Computed values

compound & space group & system & experiment & functional & remark & result \\
\hline
hexagonal NbMnB (niobium manganese boride) & P-62m, hexagonal & - & - & DFT (LDA) & doubtful & average DOS within approximately ±0.2 eV of the Fermi level 0.396 states/eV per atom \\
MoSSe & P-6m2 & - & - & PBE+D3(BJ) & - & minimum optical phonon frequency ω_min at the Γ point (imaginary modes negative) 33.41 1/cm \\
rock salt BaS & Fm-3m, cubic & 1 GPa & BaS (NaCl type, Fm-3m) at ambient pressure: smallest direct gap = 3.94 eV (single crystal, 2 K, direct gap at X point) & DFT-HSE06 & - & calculated E_g (direct) 3.314 eV \\
Ti4AgCu3 & Amm2 & +2% biaxial strain in the (001) plane & - & DFT-PBEsol & - & volume per atom 14.7 Å^3/atom \\
trigonal Mg2ZnO3 (magnesium zinc oxide) & P-3m1, trigonal & -0.5% equibiaxial strain in (11-20) & - & PET-MAD-S 1.6 (machine-learned potential) & - & volume per atom 9.4 Å^3/atom \\
orthorhombic InAl5As6 (indium aluminum arsenide) & Pmm2, orthorhombic & - & - & vdW-DF-C09 & doubtful & effective mass of electrons 0.36 m_0 \\
cubic SrLaZnSbO6 & F-43m, cubic & - & - & DFT-PBE & - & volume per atom 13.1 Å^3/atom \\
rhombohedral GaAl3PAs3 & R3m, rhombohedral & +2% biaxial strain parallel to (0001), zero out-of-plane strain & - & DFT-PBE & - & average nearest-neighbor distance ⟨d_NN⟩ 2.472 Å; shortest Al–neighbor distance in the first coordination shell 2.402 Å; longest Al–neighbour distance in the first coordination sphere 2.506 Å \\
B1 AlN & - & -3% equibiaxial strain in (001) & unstrained AlN (P63mc): volume = 10.43 Å³/atom (diffraction) & PBEsol+D3(BJ) & - & volume per atom 7.8 Å^3/atom \\
trigonal Hf3ReS4Se4 & P3m1, trigonal & 4 GPa & - & optB88-vdW & - & magnetic moment 0.00 μB/atom \\
rhombohedral GaSnAs2 (gallium tin arsenide) & R-3m, rhombohedral & 7.5 GPa & - & SevenNet-l3i5 (machine-learned potential) & - & volume per atom 19.8 Å^3/atom \\
HfTe2 & - & sheet, +3% biaxial strain in its plane & - & SCAN & without LO-TO splitting & ω_max(Γ) 173 1/cm \\
CdZnSeTe & R3m & +2.4% biaxial strain in the (10-10) plane, other dimensions held & - & DFT-r2SCAN & - & calculated E_g 0.23 eV \\
trigonal Hg3S2Se & P31m, trigonal & - & - & DFT-PBEsol & - & mass density 7.732 g/cc; average nearest-neighbor distance ⟨d_NN⟩ 2.566 Å; lattice constant a 7.315 Å; unit-cell parameter c 6.904 Å; mean distance between the mercury site and the 4 closest atoms 2.588 Å \\
tetragonal GeSi2 & I-4m2, tetragonal & - & - & GFN1-xTB (tight binding) & - & volume per atom 22.7 Å^3/atom \\
CaF2 & Fm-3m & -0.5% biaxial strain in the (111) plane & - & DFT (LDA) & - & hole conductivity effective mass (directional harmonic mean) 1.796 m_0; strain energy 0.270 meV/atom; average of the two in-plane principal stresses (tension taken as positive) -0.782 GPa \\
trigonal HfVSSe3 & P3m1, trigonal & -0.5% [1-100] uniaxial strain & - & PBE+D3(BJ) & - & lattice constant a 3.516 Å; unit-cell parameter c 23.37 Å; mass density 6.599 g/cc; average nearest-neighbor distance ⟨d_NN⟩ 2.546 Å; shortest Se–neighbor distance in the first coordination shell 2.513 Å; longest Se–neighbour distance in the first coordination sphere 2.637 Å \\
HGaO2 & Pmn21 & on the lattice of HAlO2 & - & DFT-PBE & - & K_0 243 GPa \\
trigonal B3Al3PSb5 & P3m1, trigonal & - & - & DFT (LDA) & - & volume per atom 21.5 Å^3/atom \\
rhombohedral Hg2BiBr (mercury bismuth bromide) & R-3m, rhombohedral & - & - & DFT-PBE & - & formation energy -0.10 eV/atom \\
trigonal WMoSe3Te & P3m1, trigonal & +0.8% equibiaxial strain in (0001) & - & rev-vdW-DF2 & - & relative change in the (0001) interplanar spacing -0.370 % \\
monoclinic ordered Ge0.25Si0.75O2 & P2/m, monoclinic & -1% equibiaxial strain in (001) & - & rigid-ion Morse (force field) & - & strain energy 3.304 meV/atom; average of the two in-plane principal stresses (tension taken as positive) -6.162 GPa \\
monoclinic Ta2NbCN2 & Pm, monoclinic & - & - & DFT-r2SCAN & - & calculated E_g 0.00 eV \\
orthorhombic CsCdI2Br & Pmmm, orthorhombic & +2.4% [010] uniaxial strain & - & PET-MAD-S 1.6 (machine-learned potential) & without LO-TO splitting & ω_max(Γ) 124 1/cm \\
orthorhombic Li2CoCl4 (lithium cobalt chloride) & Cmmm, orthorhombic & +1.6% [100] uniaxial strain & Li2CoCl4 (Cmmm): ordered moment = 2.19 μB (for Co, in a crystal that orders only below 7 K, at 3.5 K, by neutron diffraction, on a powder) & DFT-r2SCAN & - & largest local spin magnetic moment μ_spin 2.564 μ_B; strain energy 0.480 meV/atom; uniaxial stress (tension positive) 0.627 GPa \\
trigonal Co-Ni-Sn compound Co2NiSn6 & P-3m1, trigonal & - & - & MS2 & doubtful: it includes the strain energy of another functional's geometry & formation energy -0.18 eV/atom \\
orthorhombic Fe-Co compound FeCo7 & Cmm2, orthorhombic & - & - & DFT-PBE & - & formation energy 0.01 eV/atom \\
trigonal NbTa2ReTe8 (niobium tantalum rhenium telluride) & P3m1, trigonal & - & - & rev-vdW-DF2 & - & volume per atom 26.5 Å^3/atom \\
monoclinic ordered Sn0.25Ge0.375Si0.375 & Cm, monoclinic & - & - & MACE-MPA-0 (machine-learned potential) & - & minimum optical phonon frequency ω_min at the Γ point (imaginary modes negative) 59.32 1/cm \\
orthorhombic Li2PbHfSe4 (lithium lead hafnium selenide) & Pmm2, orthorhombic & 3 GPa & - & DFT-PBEsol & - & volume per atom 21.2 Å^3/atom \\
Ni2N2O7 & C2/m & - & - & PBE+U & - & formation energy -0.49 eV/atom \\
trigonal InGa2SbAs2 & P3m1, trigonal & - & - & WC & doubtful: it includes the strain energy of another functional's geometry & formation energy -0.19 eV/atom \\